Calculated properties

1. MoVS2Te2 in P3m1, no. 156: PBE+D3(BJ) unit-cell parameter a 3.329 Å, c 12.75 Å
2. HfGe2SiO8 in P2, no. 3, neutral V(Ge) defect (site 2 of 2), 24-atom cell, chemical potentials of the pure elements: RPBE (remark: doubtful: it includes the strain energy of another functional's geometry) formation energy 8.9 eV
3. ZnGeN2 in R3m, no. 160: MACE-MPA-0+D3(BJ) (machine-learned potential) bulk elastic modulus 153 GPa
4. w-BN in P63mc, no. 186: r2SCAN mean atomic volume 6 A^3/atom; vs experiment: BN (F-43m): volume = 5.91 Å³/atom (diffraction)
5. Mo2CuAl5 in P4/mmm, no. 123, Hg(Al) defect (next to 6 Al, 2 Cu and 4 Mo), 20% Hg-doped: LDA (remark: doubtful) electronic DOS in a window of about ±0.4 eV centered on the Fermi energy 0.424 states/eV per atom
6. La3In in Fm-3m, no. 225: PBE electronic DOS in a window of about ±0.4 eV centered on the Fermi energy 1.686 states/eV per atom
7. InAlGa2O6 in P1, no. 1, neutral In(Ga) defect (site 2 of 2), 30-atom cell, chemical potentials of the pure elements: PBEsol (remark: doubtful: it relaxed to a cell whose proportions differ from the given one's by over 8%) formation energy 0.9 eV
8. AuZn(10-10) surface in P63/mmc, no. 194, 3.4 Å thick layer: PBEsol work function φ 4.3 eV
9. TiSi(100) surface in Cmmm, no. 65, 3.6 Å thick layer: LDA work function φ 4.0 eV
10. ordered Sn0.2Si0.3Ge0.5 in C2, no. 5: GFN1-xTB (tight binding) mean atomic volume 25 A^3/atom
11. MgCdIn4O8 in F-43m, no. 216, neutral V(O) defect (next to 1 Cd and 3 In), 28-atom cell, chemical potentials of the pure elements: r2SCAN (remark: doubtful: it includes the strain energy of another functional's geometry) formation energy 4.0 eV
12. ordered NiGe0.5Si0.5 in P21/m, no. 11, neutral Ni(Ge) defect, 32-atom cell, chemical potentials of the pure elements: PBE formation energy 1.1 eV